Computed values

Within r2SCAN+rVV10, monoclinic HgI6Pt2 in C2/m is found to have a magnetization M of 0.00 μB per atom.
Within r2SCAN meta-GGA, tetragonal AsFe3 in I4/mmm is found to have a formation enthalpy of 0.01 eV atom⁻¹.
tetragonal AgBr2Cs in P4/nmm was studied in HSE06 hybrid DFT, where its atomic volume equals 37.1 Å3/atom. When AgBr2Cs (Cmcm) is measured, the volume is 33.86 Å³/atom (diffraction).
Within HSE06 hybrid DFT, trigonal F6O3Rb2Ta2 in P-3m1 is found to have an atomic volume of 17.4 Å3/atom.
Within r2SCAN meta-GGA, PtBe2 in I4/mmm is found to have an atomic volume of 11.4 Å3/atom.
Within r2SCAN meta-GGA, trigonal Au3LaO6 in P-3m1 is found to have a formation enthalpy of -1.13 eV atom⁻¹.
orthorhombic Ga4Sc in Imma was studied in r2SCAN meta-GGA, where its atomic volume equals 17.1 Å3/atom.
Within r2SCAN+U, triclinic FeMoO7V in P-1 is found to have a magnetization M of 0.00 μB per atom.
Li2ZrS3 in C2/m was studied in DFT (PBE), where its ρ_calc equals 3.08 g cm⁻³, its formation energy ΔE_cp relative to the most competing phases equals -58 meV atom⁻¹ and its cohesive energy equals 4.62 eV atom⁻¹.
Within DFT (PBE), orthorhombic Ba2PtTe2 in Ibam is found to have a ρ_calc of 6.68 g cm⁻³ and a cohesive energy of 4.05 eV atom⁻¹.
B20 GeRu was studied in r2SCAN meta-GGA, where its formation enthalpy equals -0.26 eV atom⁻¹.
Within HSE06 hybrid DFT, orthorhombic Cu2O4W in Fmm2 is found to have a magnetization M of 0.00 μB per atom.
Within r2SCAN meta-GGA, Pd2PtCu in P4/nmm (remark: the magnetic order is undecided) is found to have a magnetization M of 0.13 μB per atom.
Within DD-r2SCANH with spin-orbit coupling, tetragonal AlF4Rb in P4/mbm is found to have a calculated energy band gap of 13.55 eV.
tetragonal Li7N4V in I-42m was studied in HSE06 hybrid DFT, where its calculated energy band gap equals 3.94 eV.
hexagonal B2Ir in P63/mmc was studied in r2SCAN meta-GGA, where its magnetization M equals 0.00 μB per atom.
hexagonal CuK5Sb2 in P63/mmc was studied in r2SCAN meta-GGA, where its formation enthalpy equals -0.49 eV atom⁻¹.
Na3BiCdO5 in P-1 was studied in r2SCAN meta-GGA, where its formation enthalpy equals -1.49 eV atom⁻¹.
tetragonal BePRb in P4/nmm was studied in r2SCAN+rVV10, where its formation enthalpy equals -0.46 eV atom⁻¹.
Within HSE06 hybrid DFT, triclinic Ca2H3MnO5 in P-1 is found to have a largest local moment of 3.26 μB, a volume magnetization μ_0M of 0.00 T and a lowest energy among non-FM spin configurations, referenced to FM of -51 meV per magnetic atom.
orthorhombic ClFe2O4P in Fddd was studied in r2SCAN+U, where its ρ_calc equals 3.74 g cm⁻³.
Within r2SCAN meta-GGA, EuPdIn2 in Cmcm is found to have a magnetization M of 1.77 μB per atom.
Pb2SnIF5 in Cm was studied in optB86b-vdW, where its ρ_calc equals 7.07 g cm⁻³ and its formation energy ΔE_cp relative to the most competing phases equals -9 meV atom⁻¹.
BaMnGe in Amm2 was studied in r2SCAN meta-GGA, where its formation enthalpy equals -0.46 eV atom⁻¹.
orthorhombic AsRu2 in Pnma (compare: mixture) was studied in RPBE against the same mixture, where its RPBE reaction energy for formation from the competing phases equals 132 meV atom⁻¹.
Within r2SCAN meta-GGA, hexagonal HfO2Zr in P-6 is found to have a compression modulus of 220 GPa.
ThMoTe2O9 in C2/c was studied in r2SCAN meta-GGA, where its ρ_calc equals 6.19 g cm⁻³, its formation energy ΔE_cp relative to the most competing phases equals -7 meV atom⁻¹ and its cohesive energy equals 5.34 eV atom⁻¹.
trigonal Al2AsO6Rb in P-31m was studied in r2SCAN+rVV10, where its mean sound velocity (Debye average) equals 2.79 km/s, its highest acoustic velocity v_max over all propagation directions equals 8.81 km/s, its min. single-crystal sound speed (all directions) equals 1.38 km/s, its polycrystalline acoustic impedance equals 22.0 MRayl and its minimum lattice thermal conductivity at room temperature (Cahill model) equals 1.04 W/(m K).
Within r2SCAN+U fit to orders, CsCoO2 in Pna21 (transition: Néel) is found to have a molecular-field Néel point (fit to ordered spin states) of 1111 K, a θ_CW (fit to energies of magnetic configurations) of -1196 K, a magnon band width W_mag (fit to spin configurations) of 142 meV and a spin-wave velocity v_sw from exchange constants fitted to different magnetic orders of 45.4 km/s.
orthorhombic AsO4P in Pnma was studied in r2SCAN+rVV10, where its formation enthalpy equals -1.92 eV atom⁻¹.
Within r2SCAN meta-GGA, cubic BiSbTi6 in Pm-3 is found to have a magnetization M of 0.65 μB per atom.
Within r2SCAN+rVV10, hexagonal K3MnS4 in P-6 is found to have a ρ_calc of 2.18 g cm⁻³, a formation energy ΔE_cp relative to the most competing phases of 80 meV atom⁻¹ and a cohesive energy of 3.40 eV atom⁻¹.